Formula & Space group & System & Method & Remark & Result & experiment \\
\hline
tetragonal CSi5 & I-4m2 & - & PBEsol & - & ρ_calc 2.579 g/cm^3; average nearest-neighbor distance 2.160 angstrom; unit-cell parameter a 3.569 angstrom; c-axis lattice parameter 15.41 angstrom; C-site bond length averaged over the 4 nearest neighbours 2.035 angstrom & - \\
hexagonal WVN2 & P-6m2 & - & PBEsol & - & ρ_calc 11.78 g/cm^3; average nearest-neighbor distance 2.104 angstrom; unit-cell parameter a 2.802 angstrom; c-axis lattice parameter 5.448 angstrom; W-site bond length averaged over the 6 nearest neighbours 2.137 angstrom & - \\
B2 ScCd & Pm-3m & - & PBEsol & - & ρ_calc 6.172 g/cm^3; average nearest-neighbor distance 3.018 angstrom; unit-cell parameter a 3.485 angstrom; Sc-site bond length averaged over the 8 nearest neighbours 3.018 angstrom & a = 3.513 Å (CsCl type, 298 K) \\
tetragonal ordered ZnS0.5Se0.5 & P-4m2 & - & PBEsol & - & ρ_calc 4.829 g/cm^3; average nearest-neighbor distance 2.361 angstrom; unit-cell parameter a 3.889 angstrom; c-axis lattice parameter 5.498 angstrom; Zn-site bond length averaged over the 4 nearest neighbours 2.382 angstrom & - \\
tetragonal LaRuSi3 & I4mm & - & PBEsol & - & ρ_calc 6.082 g/cm^3; average nearest-neighbor distance 2.504 angstrom; unit-cell parameter a 4.228 angstrom; c-axis lattice parameter 9.906 angstrom; Ru-site bond length averaged over the 5 nearest neighbours 2.358 angstrom & a = 4.264 Å (single crystal, 300 K, single-crystal X-ray diffraction) \\
tetragonal NbMo & P4/nmm & 2 + 2 superlattice & PBEsol & - & ρ_calc 9.612 g/cm^3; average nearest-neighbor distance 2.747 angstrom; unit-cell parameter a 3.190 angstrom; c-axis lattice parameter 6.414 angstrom; mean interatomic distance between molybdenum and its 8 nearest neighbouring atoms 2.747 angstrom; mean interatomic distance between niobium and its 8 nearest neighbouring atoms 2.788 angstrom & - \\
trigonal ordered Cd0.5Mg0.5Se & P3m1 & - & PBEsol & - & ρ_calc 4.497 g/cm^3; average nearest-neighbor distance 2.592 angstrom; unit-cell parameter a 4.265 angstrom; c-axis lattice parameter 6.905 angstrom; Mg-site bond length averaged over the 4 nearest neighbours 2.579 angstrom & - \\
A15 Nb3Ir & - & - & PBEsol & - & ρ_calc 11.71 g/cm^3; average nearest-neighbor distance 2.631 angstrom; unit-cell parameter a 5.111 angstrom; Ir-site bond length averaged over the 12 nearest neighbours 2.857 angstrom & density = 11.52 g/cm³, a = 5.135 Å (A15) \\
L12 YIn3 & - & +0.5% biaxial strain in the (001) plane & PBEsol & - & ρ_calc 7.510 g/cm^3; average nearest-neighbor distance 3.231 angstrom; minimum first-shell distance around Y 3.231 angstrom; maximum first-shell Y–neighbour separation r_max 3.244 angstrom; lattice strain perpendicular to the (001) planes -0.311 % & - \\
AlB2P3 & Imm2 & - & PBEsol & - & ρ_calc 2.771 g/cm^3; average nearest-neighbor distance 2.032 angstrom; unit-cell parameter a 3.366 angstrom; b-axis length 10.25 angstrom; c-axis lattice parameter 4.917 angstrom; mean interatomic distance between boron and its 4 nearest neighbouring atoms 2.000 angstrom & - \\
tetragonal CaPb & P4/mmm & - & PBEsol & - & ρ_calc 7.152 g/cm^3; average nearest-neighbor distance 3.383 angstrom; mean interatomic distance between calcium and its 12 nearest neighbouring atoms 3.446 angstrom; mean interatomic distance between lead and its 12 nearest neighbouring atoms 3.446 angstrom & - \\
tetragonal Hf2VTiN4 & I4/mmm & - & PBEsol & not the ground state & ρ_calc 10.26 g/cm^3; average nearest-neighbor distance 2.169 angstrom; unit-cell parameter a 4.370 angstrom; c-axis lattice parameter 8.679 angstrom; V-site bond length averaged over the 6 nearest neighbours 2.181 angstrom & - \\
B2 SiRu & - & - & PBEsol & - & ρ_calc 8.695 g/cm^3; average nearest-neighbor distance 2.521 angstrom; unit-cell parameter a 2.911 angstrom; Si-site bond length averaged over the 8 nearest neighbours 2.521 angstrom & density = 8.5 g/cm³ (β, B2), a = 2.9 Å (α, CsCl type) \\
trigonal SrSi2 & P-3m1 & - & PBEsol & - & ρ_calc 3.503 g/cm^3; average nearest-neighbor distance 2.648 angstrom; unit-cell parameter a 3.958 angstrom; c-axis lattice parameter 5.024 angstrom; Sr-site bond length averaged over the 6 nearest neighbours 3.125 angstrom & SrSi2 (cubic, P4332): density = 3.35 g/cm³ \\
hexagonal AlCu & P63/mmc & - & PBEsol & - & ρ_calc 5.018 g/cm^3; average nearest-neighbor distance 2.478 angstrom; unit-cell parameter a 3.745 angstrom; c-axis lattice parameter 4.934 angstrom; Al-site bond length averaged over the 6 nearest neighbours 2.489 angstrom & AlCu (body-centered orthorhombic): density = 5.13 g/cm³ \\
hexagonal AlTi & P63/mmc & - & PBEsol & - & ρ_calc 3.812 g/cm^3; average nearest-neighbor distance 2.832 angstrom; unit-cell parameter a 2.861 angstrom; c-axis lattice parameter 9.200 angstrom; Ti-site bond length averaged over the 12 nearest neighbours 2.846 angstrom & AlTi (P4/mmm): density = 3.9 g/cm³ \\